Calculated properties

Calculations on LiFeTi2O6 in R3 with r²SCAN+rVV10 (remark: not the ground state) yield a formation energy of -2.81 eV per atom.
With SCAN+rVV10, we obtain for GaGe2Sb in I-42d (remark: doubtful: it includes the strain energy of another functional's geometry) a formation energy of 0.04 eV per atom.
Calculations on NaLa2RbTe4 in P2/m with HSE06 yield a formation energy of -1.64 eV per atom.
With LDA, we obtain for HfVInC in P-3m1 (remark: doubtful: it includes the strain energy of another functional's geometry) a formation energy of -0.56 eV per atom.
Calculations on AlB4N3P2 in Cm with PBEsol yield a formation energy of -0.52 eV per atom.
With r²SCAN, we obtain for Cd5Se2Te3 in I-4m2 a formation energy of -0.63 eV per atom.
With rMS-RPBEl, we obtain for Ta2NbMoP4 in Pmm2 (remark: doubtful: it includes the strain energy of another functional's geometry) a formation energy of -0.85 eV per atom.
Calculations on Cd4ZnS3Te2 in R3m with PBEsol yield a formation energy of -0.49 eV per atom.
Calculations on Na3La3S3Te2Se in Cm with SevenNet-0 (machine-learned potential) yield a formation energy of -1.69 eV per atom.
Experimentally, Cu2GeSe3 (Imm2) has a formation enthalpy of -173.9 kJ/mol (298 K, EMF). With rev-vdW-DF2, we obtain for orthorhombic Cu2GeSe3 in Imm2 a formation energy of -0.21 eV per atom.
Calculations on Zr2BTe in R-3m with PET-OMat-S (machine-learned potential) yield a formation energy of -0.78 eV per atom.
With HSE06, we obtain for MgCdSSe in P63mc a formation energy of -1.13 eV per atom.
Calculations on BaZnGaSn2 in I-4m2 with r²SCAN yield a formation energy of -0.43 eV per atom.
Measurements on YAl3 (P63/mmc) find a formation enthalpy of -186 kJ/mol (give or take 0.019, at 298 K, by high-temperature Calvet calorimetry). Calculations on beta-YAl3 in R-3m with HSE06 (remark: doubtful: it includes the strain energy of another functional's geometry) yield a formation energy of -0.50 eV per atom.
With LDA, we obtain for La2AgCuSi2 in P-6m2 a formation energy of -0.58 eV per atom.
With PBEsol, we obtain for Zn2N in Pnnm a formation energy of 0.30 eV per atom.